First-principles data

As measured, InN (P63mc) has a volume of 15.39 Å³/atom (diffraction). At the HSE06 level, InN in P42/mnm shows an atomic volume of 16.2 Å³/atom.

At the r2SCAN level, CaMgPN3 in Cm (1 + 1 superlattice) shows a calculated band gap Eg of 3.35 eV.